Simulation summary

theta-Al2O3 by GGA-PBEsol -> V/N 9 Å³ per atom; vs experiment: volume 9.37 Å³/atom (diffraction)
Y3FeAg (P21/m, #11), (010) slab, 5.7 Å slab by SG4 -> near-Fermi-level density of states (DOS, window half-width ≈ 0.2 eV) 0.977 states/eV per atom
Pt2CuZn (I4/mmm, #139), (100) slab, 7.9 Å slab by r2SCAN+SOC (remark: doubtful: it includes the strain energy of another functional's geometry) -> surface energy per unit area 1.9 J/m²
A15 V3Pt (Pm-3n, #223), Fe-for-vanadium substitution, 1 in every 24 substituted by r2SCAN meta-GGA (remark: doubtful) -> near-Fermi-level density of states (DOS, window half-width ≈ 0.4 eV) 1.014 states/eV per atom, spin polarization near the Fermi level -2.01 %, total magnetization of the cell 1.723 Bohr magnetons, largest single-site spin moment (m_max) 2.868 Bohr magnetons
CaZnO2 (Pnma, #62), (001) slab, 16.0 Å slab by r2SCAN+D3(BJ)-ATM -> conduction band minimum below the vacuum level 4.2 eV
Cs2NiCl5 (I4mm, #107) by vdW-DF2 -> largest single-site spin moment (m_max) 0.655 Bohr magnetons
TaMo2CrN2 (P4mm, #99), Pb-for-Ta substitution, 1 in every 4 substituted by HSE06 hybrid DFT (remark: doubtful: the k-mesh, or the interpolation on it, may be too coarse) -> total magnetization of the cell 7.441 Bohr magnetons
Mg4Hf3ZrNi8 (I4/mmm) by r2SCAN meta-GGA -> ΔEf -0.3 eV per atom
MgNiAu6 (P4/mmm, #123), Al-for-Mg substitution, 1 in every 4 substituted by PET-OMat-S (machine-learned potential) -> ΔE_sub 0.7 eV
SrZnOTe (Cmc21), (100) surface, 8.5 Å film by HSE06 hybrid DFT -> computed Eg 3.1 eV
Y2Cr2C3 (C2/m, #12), (010) slab, 8.4 Å slab by HSE06 hybrid DFT -> vacuum work function 3.5 eV
CuCrGeS4 (C2/m, #12), neutral missing Ge atom, vs. pure elements, 28 atoms/cell by DFT-LDA (remark: doubtful: it includes the strain energy of another functional's geometry) -> defect formation enthalpy ΔHf 3.2 eV
AgCu4Zn8 (C2/m, #12), neutral Ag on the Cu site, vs. pure elements, 26 atoms/cell by r2SCAN+D4 -> defect formation enthalpy ΔHf 0.7 eV
Al5PAsSb3 (Imm2, #44), (100) slab, 8.4 Å slab by HSE06 hybrid DFT -> conduction band minimum below the vacuum level 4.0 eV
Rb2SrZn2S4 (C2/m, #12) by r2SCAN meta-GGA -> V/N 27 Å³ per atom
SrYCuSe3 (P21/m, #11) by r2SCAN meta-GGA -> cell length a 8.558 Å, cell length b 4.078 Å, c lattice constant 9.028 Å
ordered GaP0.8Sb0.2 (I-4, #82) by DFT-LDA (remark: doubtful: it includes the strain energy of another functional's geometry) -> ΔEf -0.3 eV per atom
Ti5In2Sb (I4/mmm, #139) by r2SCAN+SOC -> near-Fermi-level density of states (DOS, window half-width ≈ 0.4 eV) 0.846 states/eV per atom
V2WTa2C5 (R3m, #160), neutral W on the Ta site (site 1 of 2), 40-atom supercell by HSE06 hybrid DFT (remark: doubtful: the cells may differ in a second way, such as a distortion that only some of them made, so their differences needn't come from the stated change) -> near-Fermi-level density of states (DOS, window half-width ≈ 0.4 eV) 0.344 states/eV per atom
TaCoSi (Pnma, #62), Al-for-Si substitution, 1 in every 8 substituted by HSE06 hybrid DFT -> ΔE_sub 1.5 eV
NaCoF3 (Cmcm), (110) surface, 5.7 Å film by HSE06 hybrid DFT -> surface energy per unit area 0.5 J/m²
TiFe2Al (Fm-3m), neutral Al vacancy, 32-atom cell, from the pure elements by GGA-PBEsol -> defect formation enthalpy ΔHf 4.8 eV
LaRhNiSi2 (I-4m2), (100) surface, 8.1 Å film by GGA-PBEsol -> surface energy per unit area 1.5 J/m²
WTiMo2S8 (P3m1, #156), neutral missing S atom (site 7 of 8), 36-atom supercell by optB88-vdW -> near-Fermi-level density of states (DOS, window half-width ≈ 0.4 eV) 0.215 states/eV per atom
SnSi4 (C2/c), Bi substituting for Si (site 2 of 4), 1 in 24 by optPBE-vdW (remark: doubtful) -> ΔE_sub 1.2 eV
ordered YP0.8Sb0.2 (R-3m, #166) by GGA-PBEsol -> ΔEf -1.6 eV per atom
RbCaCO3F (P-6m2, #187), (11-20) slab, 10.2 Å slab by GAM -> computed Eg 3.8 eV
Y6Al2O (Fm-3m, #225), (111) slab, 21.8 Å slab by HISS (remark: doubtful: it includes the strain energy of another functional's geometry) -> surface energy per unit area 1.1 J/m²
G-phase Ti6Co7Al16, Fe-for-Co substitution (site 1 of 2), 1 in every 7 substituted by r2SCAN meta-GGA -> near-Fermi-level density of states (DOS, window half-width ≈ 0.4 eV) 0.629 states/eV per atom, spin polarization near the Fermi level -27.14 %, total magnetization of the cell 3.944 Bohr magnetons, largest single-site spin moment (m_max) 1.260 Bohr magnetons
eulytine (Bi4Si3O12), Cu-for-Bi substitution, 1 in every 8 substituted by HISS -> computed maximum bandgap in the neighbourhood of the Fermi energy 4.434 eV, computed electronic gap between occupied and empty levels 1.460 eV, total magnetization of the cell 2 Bohr magnetons, largest single-site spin moment (m_max) 1.011 Bohr magnetons; vs experiment: undoped Bi4Si3O12 (I-43d): optical gap 4.35 eV (single crystal, transmission cut-off wavelength)
FeRh2Co (I-4m2, #119), (100) slab, 7.3 Å slab by r2SCAN meta-GGA -> magnetic moment 1.7 μ_B/atom
Mg2Ga2Al3 (C2/m, #12), (110) slab, 11.2 Å slab by DFT-LDA -> computed Eg 0.0 eV